Computed values

Sr$_{2}$OsO$_{6}$ (No. 147) by r2SCAN meta-GGA (remark: doubtful) => m$_{h}$* (harmonic average over directions) 1.917 mₑ
Nb$_{3}$In (No. 223), pressurized to 3 GPa by HSE06 hybrid DFT => calculated band-gap energy 0.00 eV [measured: Nb3In (Pm-3n) at ambient pressure: band gap 0 eV (a metal, no gap)]
CrNi4 (I4/m) by HSE06 hybrid DFT (remark: without LO-TO splitting) => highest Γ-point phonon frequency 292 cm-1
MnAl$_{3}$ (No. 221), pressurized to 12 GPa by r2SCAN+SOC => magnetic moment 0.54 μB/atom
AgScGeS4 (I-4) by PET-OMAD-S (machine-learned potential) => G$_{H}$ 5.45 GPa, Young's modulus E in the Hill approximation 15.38 GPa, elastic modulus C$_{11}$ 37.16 GPa, elastic modulus C$_{12}$ 19.00 GPa, elastic modulus C$_{13}$ 30.05 GPa, elastic modulus C$_{33}$ 35.78 GPa
Ti$_{2}$SiGe$_{3}$ (No. 156) by GGA-PBEsol => formation energy per atom 0.38 eV atom⁻¹
NbRhCo$_{2}$ (No. 123) by DFT-LDA => calculated band-gap energy 0.00 eV
TaNO (I41md) by r2SCAN meta-GGA => ΔE relative to P21/c 68.68 meV per atom
1T-VTe2 (P-3m1), +6.75% shear strain between [1-100] and [11-20] by r2SCAN+D3(BJ) => mean nearest-neighbour distance 2.675 Å, distance from vanadium to the closest atom in its first coordination shell 2.675 Å, first-shell V bond distance (max.) 2.741 Å
Ta$_{2}$WCu (No. 225) by vdW-DF-cx (remark: without LO-TO splitting) => highest Γ-point phonon frequency 193 cm-1
ZrInSn$_{2}$ (No. 123) by PET-OMAD-S (machine-learned potential) => volume 22.7 Å^3/atom
In$_{4}$NAs$_{3}$ (No. 156), pressurized to 3 GPa by r2SCAN meta-GGA => a 4.064 Å, lattice constant c 13.43 Å, ρ$_{calc}$ 6.035 g/cm3, mean nearest-neighbour distance 2.431 Å, distance from indium to the closest atom in its first coordination shell 2.150 Å, first-shell In bond distance (max.) 2.611 Å
TaNi (No. 129), +1.5% biaxial strain parallel to (001), zero out-of-plane strain by EAM (force field) => strain energy per atom 4.937 meV per atom, average in-plane stress (σ$_{xx}$ + σ$_{yy}$)/2 (tensile > 0) 3.574 GPa
rutile SnO$_{2}$ (No. 136), (100) biaxial strain, ε = +1.5% by HSE06 hybrid DFT => calculated band-gap energy 2.62 eV [measured: unstrained SnO2 (P42/mnm): band gap 3.47 eV (298 K)]
ScMoN$_{3}$ (No. 40) by DFT-LDA => calculated band-gap energy 0.63 eV
InGa$_{3}$Te$_{3}$S (No. 156), (0001) biaxial strain, ε = -2% by r2SCAN+D3(BJ) => lowest optical-branch frequency at the BZ center (negative for an imaginary mode) 17.13 cm-1
W$_{2}$IrRh (No. 65) by HSE06 hybrid DFT (remark: doubtful) => average electron speed at the Fermi level 7.533 10⁵ m/s
Lu$_{2}$In$_{2}$S (No. 166) by SevenNet-l3i5 (machine-learned potential) => formation energy per atom -0.85 eV atom⁻¹
Mn$_{2}$CoAl (No. 216), +3% biaxial strain parallel to (110), zero out-of-plane strain by GGA-PBEsol (remark: doubtful) => largest on-site spin moment 2.629 Bohr magnetons, strain energy per atom 26.36 meV per atom, average in-plane stress (σ$_{xx}$ + σ$_{yy}$)/2 (tensile > 0) 11.50 GPa
CmPt$_{2}$ (No. 227) by GGA-PBEsol (remark: doubtful) => spin polarization near E$_{F}$ -5.76 %
C49 HfSi$_{2}$ (No. 63) by r2SCAN+SOC => volume 16.2 Å^3/atom [measured: volume 16.23 Å³/atom (diffraction)]
Mg$_{3}$ZnSi$_{2}$O$_{8}$ (No. 8), +3% [001] uniaxial strain by rigid-ion Morse (force field) => volume 9.2 Å^3/atom
AgZnSbO$_{4}$ (No. 82) by GGA-PBEsol (remark: doubtful: the gap is so narrow that the bands may be inverted) => m$_{h}$* (harmonic average over directions) 3.144 mₑ
CaMgSbI (No. 166) by PET-OMat-S+D3(BJ) (machine-learned potential) => compression modulus 24 GPa